First-principles data

At the r2SCAN level, Y2HfGeO7 (space group #8) shows an average electron effective mass of 0.60 m_0. At the PBE level, ordered Mg0.5Zn0.5O (space group #156) shows a static dielectric constant of 7.9. According to HSE06@PBE, matlockite-type BaFCl (space group #129) has a calculated band gap Eg of 6.87 eV. At the PBEsol level, cubic perovskite CaNbO3 shows an electronic density of states near the Fermi level (within about 0.2 eV) of 0.233 states/eV per atom. Measurements on CdSe (P63mc) at ambient pressure find a volume of 28.05 Å³/atom (diffraction). At the PET-OMAD-S (machine-learned potential) level, zinc-blende CdSe (space group F-43m) (at 2 GPa) shows a volume of 27.2 A^3/atom. Measurements on Cd0.5Zn0.5Se (alloy, F-43m) find a band gap of 2.1 eV (experimental value quoted from Adachi's 2009 compilation). According to GW (G0W0@PBE), ordered Cd0.5Zn0.5Se (space group #115) has a calculated minimum direct band gap of 1.389 eV. At the PET-OMAD-S (machine-learned potential) level, WSeTe (space group Pnma) (remark: doubtful: it includes the strain energy of another functional's geometry) shows an energy relative to the ordered Pnnm structure of 2.031 meV/atom. At the LDA level, NdZnSbO (space group #129) (under biaxial strain of +1.5% in the (001) plane) shows a strain perpendicular to the (001) plane of -1.727 %. According to PET-MAD-S 1.6 (machine-learned potential), Tl2Pb2CuO6 (space group #139) has a volume of 14.8 A^3/atom. Measurements on unstrained CdTe (F-43m) find a highest zone-centre phonon of 141 cm⁻¹ (Raman scattering). At the PBEsol level, zincblende CdTe (ε_[111] = +1%, uniaxial) (remark: without LO-TO splitting) shows a highest-frequency Γ mode without LO–TO splitting of 141 cm^-1. At the PBEsol level, RbMg4ScAs4 (space group #10) (under biaxial strain of +1% in the (001) plane) shows a first-shell Rb bond distance (max.) of 3.724 Å and a strain perpendicular to the (001) plane of -0.664 %. According to SCAN, HfTi2TaSi8 (space group #6) (remark: doubtful: it includes the strain energy of another functional's geometry) has an enthalpy of formation of -0.44 eV per atom.